Calculated properties

According to hybrid DFT (HSE06), K2NiF4-type dibarium stannate has a V/N of 16.3 Å^3/atom. In experiments on it, the volume is 16.17 Å³/atom (diffraction). According to DFT-PBEsol, Ag2NaInBr4 [No. 10] has a V/N of 26.3 Å^3/atom. According to hybrid DFT (HSE06), C2Si3 [R3m] has a V/N of 11.7 Å^3/atom. At the DFT-PBEsol level, AlInWO6 [No. 149] shows a V/N of 10.5 Å^3/atom. At the CHGNet 0.3.0 (machine-learned potential) level, Bi2In2S5O [P1] (-1.5% biaxial strain in the (010) plane) shows a V/N of 23.6 Å^3/atom. According to DFT-PBEsol, LaPt3Al2 [No. 191] has a V/N of 17.8 Å^3/atom. According to hybrid DFT (HSE06), Al3GaSb2Bi2 [No. 42] has a V/N of 30.6 Å^3/atom. According to SCAN+rVV10, SiS2 [Pna21] (-0.75% biaxial strain in the (001) plane) has a V/N of 21.2 Å^3/atom. In the lab, unstrained SiS2 (I-42d) shows a volume of 21.34 Å³/atom (diffraction). According to hybrid DFT (HSE06), TaNbRh2Pt2Zn2 [No. 21] has a V/N of 14.8 Å^3/atom. According to hybrid DFT (HSE06), ScInNb2S8 [P2] has a V/N of 21.4 Å^3/atom. At the DFT-PBEsol level, B2CO [I-42d] shows a V/N of 6.4 Å^3/atom. According to HSE06+D3(BJ), W2MoS5Se [No. 8] has a V/N of 17.1 Å^3/atom. At the GFN1-xTB (tight binding) level, B4P2AsSb [R3m] (at 3 GPa) shows a V/N of 13.1 Å^3/atom. According to hybrid DFT (HSE06), PdPtH6 [No. 148] has a V/N of 8.7 Å^3/atom. At the PET-MAD-S 1.6 (machine-learned potential) level, copper(I) tetrathiophosphate [No. 31] (+0.8% biaxial strain in the (001) plane) shows a V/N of 17.4 Å^3/atom. Experimentally, unstrained Cu3PS4 (Pmn21) has a volume of 17.52 Å³/atom (diffraction). At the DFT-PBEsol level, Sr3Al [No. 123] shows a V/N of 40.4 Å^3/atom. According to SevenNet-0 (machine-learned potential), Ta3Au [No. 123] (remark: doubtful: it relaxed to a cell whose proportions differ from the given one's by over 8%) has a V/N of 18.2 Å^3/atom. In the lab, Ta3Au (Pm-3n) shows a volume of 17.78 Å³/atom (diffraction). According to DFT (LDA), RbNaPdC2 [No. 156] has a V/N of 21.5 Å^3/atom. At the DFT (r2SCAN) level, strontium pyrotantalate [No. 63] (at 5 GPa) shows a V/N of 13.5 Å^3/atom. Experimentally, Sr2Ta2O7 (Cmc21) at ambient pressure has a volume of 13.84 Å³/atom (diffraction). At the DFT (r2SCAN) level, Si3C [No. 164] (+1% uniaxial strain along [11-20]) shows a V/N of 14.8 Å^3/atom. At the EAM (force field) level, Co3Cu [No. 71] shows a V/N of 11.3 Å^3/atom. According to DFT-PBEsol, La2AsSe [No. 59] has a V/N of 27.9 Å^3/atom. At the BLYP level, Zr3Ag2PdAl3 [P-62m] shows a V/N of 19.3 Å^3/atom. According to DFT (r2SCAN), SrYAu2Ga2 [No. 164] has a V/N of 22.9 Å^3/atom. At the hybrid DFT (HSE06) level, Sn5GeSi4C2 [No. 8] (+1% biaxial strain in the (001) plane) shows a V/N of 21.9 Å^3/atom. According to rev-vdW-DF2, tungstenite (tungsten(IV) sulfide) [No. 194] (+1.5% biaxial strain in the (0001) plane) has a V/N of 18.4 Å^3/atom. In the lab, unstrained WS2 (P63/mmc) shows a volume of 17.68 Å³/atom (diffraction). At the AM05 level, CaHfNi2 [No. 123] shows a V/N of 17.4 Å^3/atom. According to r2SCAN+rVV10, SnInAsSe [No. 156] has a V/N of 29.2 Å^3/atom. According to WC, calcium dioxide [No. 15] (+2% uniaxial strain along [010]) has a V/N of 12.3 Å^3/atom. At the DFT (r2SCAN) level, Al6As5Sb [No. 115] (at 1 GPa) shows a V/N of 23.6 Å^3/atom. According to HSE12s, NbNiSn [No. 216] (at 1.5 GPa) has a V/N of 17.3 Å^3/atom. According to vdW-DF-cx, Mg2Bi2S4BrCl [No. 8] has a V/N of 22.8 Å^3/atom.